[r2SCAN+U+rVV10] TlVHBr2 (Pmn21): net spin moment = 0.00 Bohr magnetons per atom
[DFT-LDA] perovskite HgTiO3 (R-3c): net spin moment = 0.00 Bohr magnetons per atom
[DFT (r2SCAN)] monoclinic Ho3Ag2F11 (Pm) (remark: 4f moments left out): net spin moment = 0.00 Bohr magnetons per atom
[DFT (r2SCAN)] cubic BaPbO3 (Pm-3m): net spin moment = 0.00 Bohr magnetons per atom
[r2SCAN+rVV10] triclinic NbSiSe4Br4 (P-1): net spin moment = 0.00 Bohr magnetons per atom
[DFT (PBE)] AgPO3 (P212121): net spin moment = 0.00 Bohr magnetons per atom
[r2SCANh] fergusonite LuNbO4: net spin moment = 0.00 Bohr magnetons per atom
[r2SCAN+U] orthorhombic Tl7Fe2F11 (Imm2): net spin moment = 0.00 Bohr magnetons per atom
[DFT (r2SCAN)] orthorhombic CsRbPd (Pnma): net spin moment = 0.00 Bohr magnetons per atom
[r2SCANh] olivine-type Ca2SiSe4: net spin moment = 0.00 Bohr magnetons per atom
[hybrid DFT (HSE06)] orthorhombic Lu2ZnZrO6 (Cmc21): net spin moment = 0.00 Bohr magnetons per atom
[r2SCAN+rVV10] monoclinic Bi3InSe6 (P21/m): net spin moment = 0.00 Bohr magnetons per atom
[r2SCAN+rVV10] orthorhombic Na3Be2Ge3As (Cmcm): net spin moment = 0.00 Bohr magnetons per atom
[DFT (r2SCAN)] tetragonal PrAgBi2 (P4/nmm) (remark: 4f moments left out): net spin moment = 0.00 Bohr magnetons per atom
[DFT (r2SCAN)] tetragonal MnH2 (I4/mmm): net spin moment = 1.00 Bohr magnetons per atom
[DFT (r2SCAN)] monoclinic CsCuSe3 (C2/c): net spin moment = 0.00 Bohr magnetons per atom
[DFT (PBE)] gamma-CsPbBr3: net spin moment = 0.00 Bohr magnetons per atom
[HSE06+D3] Tl2CuCoFeS4 (P4222): net spin moment = 0.00 Bohr magnetons per atom
[DFT (r2SCAN)] Ni3V2S6 (C2/m): net spin moment = 0.18 Bohr magnetons per atom
[DFT (r2SCAN)] trigonal KLi2LuO3 (P3m1): net spin moment = 0.00 Bohr magnetons per atom
[DFT-LDA] CrB-type ZrPt: net spin moment = 0.00 Bohr magnetons per atom
[DFT (r2SCAN)] tetragonal USbTe (P4/nmm) (remark: the magnetic order is undecided): net spin moment = 0.92 Bohr magnetons per atom; vs measured: saturation moment per atom = 0.64 μB (5 K, spontaneous moment from easy-axis magnetisation)
[DFT (r2SCAN)] orthorhombic LaRuSi2 (Cmcm): net spin moment = 0.00 Bohr magnetons per atom
[r2SCAN+rVV10] Hf2(CN2)N2 (C2/m): net spin moment = 0.00 Bohr magnetons per atom